Computed values

Q: What does PBE+D3(BJ) give for Ta2W2S5Se3 (space group Cm) (+1.5% biaxial strain in the (100) plane)?
A: The longest Ta–neighbour distance in the first coordination sphere is 2.610 Å and the strain along the (100) plane normal is -0.338 %.

Task: estimate the PBE+D3(BJ) result for WV2ReS8 (space group P-6m2).
Answer: density 6.051 g cm⁻³, mean nearest-neighbour (NN) spacing 2.370 Å, lattice parameter a 3.150 Å, c-axis length 23.27 Å and average V-site bond length (6 nearest neighbors) 2.343 Å

Task: estimate the SevenNet-0 (machine-learned potential) result for CaCuP (space group P63/mmc).
Answer: V/N 18.6 Å^3/atom

Task: estimate the DFT (LDA) result for WMo (space group Cmmm) (-4.5% biaxial strain in the (001) plane).
Answer: density of states within about 0.2 eV of the Fermi energy 0.560 states/eV per atom and Fermi velocity averaged over the Fermi surface 8.074 10⁵ m/s

Task: estimate the hybrid DFT (HSE06) result for a sheet of ZrHfP2Cl2.
Answer: calculated electronic band gap 2.87 eV

Q: What does DFT-PBEsol give for ScCrO3 (space group P4mm) (at 3 GPa)?
A: The lattice parameter a is 3.679 Å, the c-axis length is 4.000 Å, the density is 4.446 g cm⁻³, the mean nearest-neighbour (NN) spacing is 1.926 Å and the average Cr-site bond length (6 nearest neighbors) is 1.913 Å.

Q: What does GFN1-xTB (tight binding) give for niobium titanium oxide (NbTi3O8) (space group P2/m) ((010) in-plane biaxial strain of -1%)?
A: The V/N is 9.4 Å^3/atom.

Task: estimate the WC result for In2GaSb3 (space group P3m1).
Answer: density of states within about 0.2 eV of the Fermi energy 0.043 states/eV per atom

Q: What does DFT-PBE give for divanadium nitride (V2N) (space group I41/amd)?
A: The density of states within about 0.2 eV of the Fermi energy is 0.884 states/eV per atom.

Q: What does PBE+U give for LuFe3B4O12 (space group R32)?
A: The largest local spin magnetic moment μ_spin is 4.360 Bohr magnetons.

Task: estimate the DFT-PBEsol result for rock-salt CdS (space group Fm-3m) (remark: without LO-TO splitting).
Answer: top zone-centre optical mode 147 cm-1
In experiments on CdS (F-43m), the highest zone-centre phonon is 246 cm⁻¹ (film, 4.1 nm, 100 K, in situ resonant Raman).

Q: What does DFT-PBEsol give for ordered Zr0.5Ti0.5WSi2 (space group Pmm2) ((100) in-plane biaxial strain of +1%)?
A: The calculated electronic band gap is 0.00 eV.